Compound  Space group  Theory  Result  lab value
EuMgAsF  P4/nmm, tetragonal  r²SCAN  atomic volume 20.2 A^3/atom  -
Li4Fe3AlO8  R-3m, rhombohedral  r²SCAN+U  atomic volume 8.8 A^3/atom  -
cesium germanium tribromide  Pmn21, orthorhombic  r²SCAN+rVV10  atomic volume 37.3 A^3/atom  -
Sc4Ni3Be3Si2  Amm2, orthorhombic  GGA-PBE  bulk modulus 123 GPa  -
NbCoB2  Pnma, orthorhombic  GGA-PBE  modulus of elasticity in shear 173 GPa; elastic modulus 431 GPa  -
Cs3NiO2(O2)2  P-1, triclinic  r²SCAN+U  net magnetic moment μ 0.00 μ_B/atom  -
vanadium dioxide  Pbcn, orthorhombic  r²SCAN  largest site-resolved magnetic moment 0.85 Bohr magnetons; magnetization 0.40 T; absolute value of the spin polarization at E_F 100 %; lowest energy among non-FM spin configurations, referenced to FM 24 meV per magnetic atom  -
palladium chloride  C2/m, monoclinic  GGA-PBE  heat of formation -0.51 eV/atom  PdCl2 (phase not stated): formation enthalpy -171.5 kJ/mol (298 K)
GdLuCu2Ge2  P3m1  r²SCAN  modulus of elasticity in shear 60 GPa; elastic modulus 148 GPa  -
U3SnO  Pm-3m  GGA-PBE  largest site-resolved magnetic moment 1.26 Bohr magnetons; magnetization 0.61 T; absolute value of the spin polarization at E_F 57 %; lowest energy among non-FM spin configurations, referenced to FM 12 meV per magnetic atom  -
LuBS3  Pna21, orthorhombic  GGA-PBE  atomic volume 18.7 A^3/atom  -
NaPbSbTe3  Pmn21  r²SCAN+rVV10  net magnetic moment μ 0.00 μ_B/atom  -
Si2H5Cl3  P1, triclinic  r²SCAN+D4  formation energy with respect to competing phases 1 meV atom⁻¹  -
defect chalcopyrite zinc indium telluride  -  r²SCAN  ρ_calc 5.56 g/cc; formation energy with respect to competing phases -16 meV atom⁻¹; E_coh 2.70 eV/atom  density 5.83 g/cm³ (defect chalcopyrite)
AgBaYTe3  Cmcm, orthorhombic  GGA-PBE  atomic volume 32.9 A^3/atom  volume 31.42 Å³/atom (diffraction)
Th3O4NH  P3m1, trigonal  r²SCAN  net magnetic moment μ 0.00 μ_B/atom  -
anticotunnite rubidium sulfide  -  r²SCAN+rVV10  heat of formation -1.23 eV/atom  Rb2S (Fm-3m): formation enthalpy -361 kJ/mol, or -1.25 eV/atom (298 K)
NaInPb  P4/nmm, tetragonal  r²SCAN  net magnetic moment μ 0.00 μ_B/atom  -
RbMnFeCl6  Pmmm  r²SCAN+U+rVV10  atomic volume 26.0 A^3/atom  -
SmMnB2  Pnma  r²SCAN  modulus of elasticity in shear 94.4 GPa; elastic modulus 223 GPa  -
CdI2-type iron(II) bromide  -  HSE06  theoretical energy band gap 3.53 eV  -
Y3BiSe6  Pm, monoclinic  r²SCAN+rVV10  ρ_calc 6.28 g/cc; formation energy with respect to competing phases 30 meV atom⁻¹; E_coh 4.90 eV/atom  -
CaWN2  P63/mmc, hexagonal  GGA-PBE  theoretical direct band gap 1.02 eV  -
CaBe2AsP  Pnma  r²SCAN  atomic volume 16.3 A^3/atom  -